Computed values

| crystal | space group | case | method | remark | result | lab value |
|---|---|---|---|---|---|---|
| ordered Cd₀.₅Zn₀.₅Te | R3m, rhombohedral | - | PBEsol+D3(BJ) | - | computed E_g (direct) 0.818 eV | - |
| MgGa4As4Se | R3m | - | GW (G0W0@r2SCAN) | - | computed E_g (direct) 1.347 eV | - |
| CoZrMg | Cmcm, orthorhombic | under 6 GPa pressure | EAM (force field) | doubtful: it relaxed to a cell whose proportions differ from the given one's by over 8% | volume per atom 17.0 Å3/atom | - |
| La4NiPt3Zn2 | Cm | - | PET-OMat-S (machine-learned potential) | - | G_H 23.36 GPa; polycrystalline Young's modulus (Hill) 63.93 GPa; maximum zone-centre phonon frequency ω_max of the modelled cell 172.3 1/cm; mixing enthalpy with respect to Immm La₂Ni₂Zn and Immm La₂Pt₂Zn -3.883 meV atom⁻¹; Poisson's ratio (Voigt–Reuss–Hill average) 0.368; longitudinal sound velocity v_l (polycrystalline) 3.381 km/s | - |
| SnFe₅ | P3̄m1, trigonal | - | PBEsol+DMFT | - | maximum PM-phase persistent d-shell moment 2.365 μB; instantaneous d-shell moment (maximum over sites) 2.638 μB | - |
| ordered Na₀.₅Li₀.₅CuBr₂ | I222, orthorhombic | - | HSEsol | doubtful: it relaxed to a cell whose proportions differ from the given one's by over 8% | m_e* 0.49 m0 | - |
| indium phosphate | Cmcm, orthorhombic | with the lattice vectors of BiPO₄ | DFT-r2SCAN | - | lowest zone-center optical phonon frequency (negative if imaginary) -64.62 1/cm; mean electronic dielectric constant ε_∞ 3.578; static refractive index n(0) averaged over directions 1.892 | unstrained InPO4 (orthorhombic, Cmcm): refractive index = 1.618 (middle principal value) |
| cadmium selenide | Pmmn, orthorhombic | - | DFT-HSE06 | - | computed E_g (direct) 1.593 eV | CdSe (hexagonal, P63mc): band gap = 1.74 eV |
| ordered Ga₀.₂₅Al₀.₇₅N | R3̄m, rhombohedral | biaxially strained by -2% in the (0001) plane | TPSS | - | computed bandgap 3.45 eV | Ga0.25Al0.75N (alloy, wurtzite, P63mc): band gap = 5.25 eV (film, 300 K, deep-UV photoluminescence) |
| ordered LiGaSe₁.₅Te₀.₅ | C2, monoclinic | - | DFT-PBEsol | - | E_form -0.80 eV atom⁻¹ | - |
| strontium selenate | I4₁/a, tetragonal | - | HSE06+BSE | - | binding energy E_b of the lowest-energy direct exciton 1.748 eV; real part of the complex refractive index at 589 nm with excitonic effects 1.812 | - |
| ordered WTiS₃.₅Se₀.₅ | P3m1, trigonal | biaxially strained by +3% in the (0001) plane | rVV10 | - | volume per atom 20.4 Å3/atom | - |
| W2GaC | R3m | - | optB86b-vdW | - | electronic density of states near the Fermi level (within about 0.2 eV) 0.631 states/eV per atom; average Fermi velocity 4.344 10⁵ m/s | - |
| ordered Sn₀.₃Ge₀.₁Si₀.₆ | R3m, rhombohedral | +1.12% shear deformation between [0001] and [112̄0] | DFT-PBEsol | - | lowest zone-center optical phonon frequency (negative if imaginary) 39.16 1/cm | - |
| silicon diselenide | I4̄2d, tetragonal | +3.6% equibiaxial strain in (001), other strain components zero | WC | - | energy relative to the unstrained structure 6.824 meV atom⁻¹; mean biaxial stress (tension positive) 1.266 GPa | - |
| GaAuSSe | R3m, rhombohedral | - | r2SCAN+D3(BJ) | - | E_form -0.14 eV atom⁻¹ | - |
| Ca6Se3S2 | C2/m | - | DFT-HSE06 | - | lattice parameter along the a axis 7.108 Å; length of lattice vector b 12.37 Å; lattice parameter c 7.120 Å; mass density 3.041 g/cm^3; mean nearest-neighbor separation 2.875 Å; conventional unit-cell parameter β 109.1 ° | - |
| HfAuAl | P63/mmc | - | PET-OMat-S (machine-learned potential) | - | Debye temperature derived from elastic moduli 262.8 K | - |
| ordered Hg₀.₈Zn₀.₂S | I4̄m2, tetragonal | - | DFT-PBEsol | - | volume per atom 24.0 Å3/atom | - |
| ScGe₂NbO₈ | I4̄m2, tetragonal | - | PET-OMat-S (machine-learned potential) | without LO-TO splitting | highest Γ-point phonon frequency 865 1/cm | - |
| lanthanum vanadate | I4₁/a, tetragonal | - | r2SCAN0 | - | computed bandgap 5.93 eV | LaVO4 (monoclinic monazite, P21/c): band gap = 3.5 eV (powder) |
| In₂Au | Fm3̄m, cubic | biaxially strained by +0.5% in the (110) plane | MACE-MPA-0 (machine-learned potential) | without LO-TO splitting | highest Γ-point phonon frequency 107 1/cm | - |
| W₂NbVC₂ | Pm, monoclinic | with the lattice vectors of TaNbW₂C₂ | DFT-r2SCAN | - | mean nearest-neighbor separation 2.116 Å; mean distance d_avg of the 3 nearest atoms from the V site 2.080 Å | - |
| Ti₄Ag | I4/mmm, tetragonal | with the lattice vectors of AgAl₄ | DFT-r2SCAN | - | computed bandgap 0.00 eV | - |